Simulation summary

Formula; Space group; System; Method; Remark; Result; measured
Pd3Au7; C2/m; Pt substituting for Au (site 3 of 4), 7.14% Pt; DFT-PBEsol; -; mean density of states in a window of roughly ±0.4 eV centred on EF 0.509 states/eV per atom; -
Cu2Mg5Ca; Immm; (010) face, thickness t = 12.3 Å; DFT-r2SCAN; -; WF 3.4 eV; -
NiScNO; Pmmm; -; r2SCAN+rVV10; -; highest spin moment of any atom 1.526 Bohr magnetons; -
MoNbCr2N4; P3m1; (11-20) face, thickness t = 7.0 Å; DFT-HSE06; -; WF 4.0 eV; -
HfS3; P21/m; lithium atom occupying a hafnium lattice site, site fraction 1/8; DD-r2SCANH; -; "calculated largest spacing between adjacent energy levels near the Fermi level 0.756 eV; calculated electronic gap between occupied and empty levels 0.408 eV; net μ_spin per cell 1 Bohr magnetons; highest spin moment of any atom 0.247 Bohr magnetons"; undoped HfS3 (ZrSe3 type, P21/m): optical gap 1.95 eV (diffuse reflectance spectroscopy)
ordered Cd0.5Hg0.25Zn0.25S; P1; neutral mercury monovacancy, 32-atom supercell; DFT-PBEsol; doubtful: the moment doesn't fit the electron count, so bands are partly filled on this k-mesh; "net μ_spin per cell 0.746 Bohr magnetons; highest spin moment of any atom 0.079 Bohr magnetons"; -
Ga6HgAg3Ba2; P-6m2; -; PET-MAD-S 1.6 (machine-learned potential); -; formation enthalpy -0.3 eV per atom; -
RuTiZr2N4; P21/m; (010) face, thickness t = 8.0 Å; DFT-r2SCAN; -; WF 3.3 eV; -
PtS2; P63mc; -; r2SCAN+D3(BJ); -; cell volume per atom 19 Å3/atom; PtS2 (P-3m1): volume 18.26 Å³/atom (diffraction)
Pt2PdSb2; R-3m; (11-20) face, thickness t = 8.0 Å; DFT-HSE06; -; WF 4.8 eV; -
Zr5CSb3; P63/mcm; -; DFT-r2SCAN; -; mean density of states in a window of roughly ±0.4 eV centred on EF 0.522 states/eV per atom; -
BaBiBO4; C2/m; (110) surface, 9.5 Å film; r2SCAN+D3(BJ)-ATM; -; calculated smallest direct gap 2.865 eV; -
Mo5VGe2; P-4m2; -; r2SCAN+D3(BJ); -; mean density of states in a window of roughly ±0.4 eV centred on EF 0.485 states/eV per atom; -
AlAg; Fd-3m; germanium atom occupying an aluminum lattice site, site fraction 1/16; DFT-PBEsol; doubtful; energy of substitution 0.3 eV; -
In6Ag6Ca; C2/m; neutral carbon interstitial, 26-atom supercell; DFT-r2SCAN; -; mean density of states in a window of roughly ±0.4 eV centred on EF 0.306 states/eV per atom; -
Ag2CdP2S6; C2/c; sheet, 1 layer; rVV10; -; VBM depth below vacuum 6.2 eV; -
MoHfN2; P-6m2; neutral antisite molybdenum on the hafnium sublattice, 32-atom supercell; DFT-PBEsol; -; mean density of states in a window of roughly ±0.4 eV centred on EF 0.483 states/eV per atom; -
Ba2RuO2Se2; C2/m; (010) surface, 6.0 Å film; DFT-PBEsol; -; net magnetic moment μ 0.2 μ_B/atom; -
ordered In0.125Ga0.375Al0.5Se; P3m1; -; r2SCAN+D3(BJ); -; "lattice parameter along the a axis 3.777 angstrom; unit-cell parameter c 32.72 angstrom"; -
Al12W2NbTi; Pmmm; neutral antisite tungsten on the aluminum sublattice (site 1 of 6), 32-atom supercell, referenced to the pure elements; DFT-HSE06; doubtful: it includes the strain energy of another functional's geometry; energy of formation 1.4 eV; -
Ti8C5; R-3m; zirconium atom occupying a titanium lattice site (4-fold site), x_Zr = 12.5%; TPSS; -; mean density of states in a window of roughly ±0.4 eV centred on EF 0.520 states/eV per atom; -
Au2Nb; P6/mmm; antimony atom occupying a niobium lattice site, x_Sb = 25%; DFT-PBEsol; -; mean density of states in a window of roughly ±0.4 eV centred on EF 0.489 states/eV per atom; -
Al4NP3; R3m; (11-20) face, thickness t = 7.4 Å; DFT (LDA); -; VBM depth below vacuum 5.8 eV; -
ordered Sc0.75In0.125Al0.125N; P-42m; neutral scandium monovacancy (site 3 of 3), 32-atom supercell, referenced to the pure elements; mBEEF; -; energy of formation 10.7 eV; -